Calculated properties

A neutral Sn interstitial in CuRh2Sn2 in Pmma (30-atom cell) was studied in N12, where its average DOS within approximately ±0.4 eV of the Fermi level equals 0.458 states/eV per atom.
A (11-20) film of Pb1 Te1 (around 11 angstroms thick, outermost lead swapped out for germanium) was studied in HISS, where its CBM depth below vacuum equals 4.49 eV.
Within hybrid DFT (HSE06), a C2 Si1 Ti1(11-20) slab in P3m1 (thickness t = 8.1 Å) is found to have an ionisation energy of 4.71 eV.
Within GAM, a neutral Mg vacancy in Au2 Mg1 Sc1 in Fm-3m (64-atom supercell, referenced to the pure elements) (remark: doubtful) is found to have a formation enthalpy of 1.75 eV.
A (0001) film of Pt3 Zn2 (slab thickness ca. 11 Å, Miller indices {111} referred to the underlying cubic lattice) was studied in DFT (r2SCAN), where its average DOS within approximately ±0.2 eV of the Fermi level equals 0.471 states/eV per atom.
Within PBEsol+U, the neutral Cu interstitial in Ag2 Au1 F6 Ga1 in C2/m (calculated in a cell of 30 atoms) is found to have a calculated E_gap (HOMO-LUMO) of 0.173 eV.
Within optPBE-vdW, a neutral Se vacancy (6-fold site) in Sc6 Se8 Zr1 in I4/mmm (calculated in a cell of 30 atoms) is found to have an average DOS within approximately ±0.4 eV of the Fermi level of 0.627 states/eV per atom.
A neutral Fe vacancy (next to 8 Fe) in Fe7 Pt1 in Im-3m (supercell size: 32 atoms, chemical potential limit: Pt-rich) was studied in GAM (remark: doubtful: it includes the strain energy of another functional's geometry), where its formation enthalpy equals 2.61 eV.
Within HSEsol, B3 C1 V3 in Cmcm is found to have a calculated E_g of 0.00 eV.
an ordered Ga0.4Al0.6Sb(100) slab in I-4m2 (thickness t = 8.7 Å) was studied in PET-MAD-S 1.6 (machine-learned potential), where its E_surf equals 0.63 J/m².
an Al2 Co1 Rh1(110) slab in Fm-3m (thickness t = 16.4 Å) was studied in MS-B86bl, where its workfunction equals 4.85 eV.
a Co1 Fe4 Pt3(100) slab in I4/mmm (thickness t = 3.8 Å) was studied in DFT (r2SCAN), where its average distance from each atom to its closest neighbor equals 2.563 Å, its film thickness (nucleus to nucleus) equals 2.232 Å and its shortest interatomic distance equals 2.508 Å.
Si2 Ti1 in P21/m was studied in DFT-PBEsol, where its atomic volume equals 13.9 Å³/atom. Measurements on Si2 Ti1 (Fddd) find a volume of 14.14 Å³/atom (diffraction).
Within hybrid DFT (HSE06), the (110) surface of Mn3IrSi in P213 (8.8 Å film) is found to have a calculated E_g of 0.00 eV.
an Au2 P1 Rb1 Se4(010) slab in I222 (thickness t = 16.0 Å) was studied in hybrid DFT (HSE06), where its calculated E_g equals 2.49 eV.
An Ag dopant on a Zn site in Ta1 Ti2 Zn6 in P6/mmm (substitution level 1/18) was studied in HSE12s, where its average DOS within approximately ±0.4 eV of the Fermi level equals 0.503 states/eV per atom.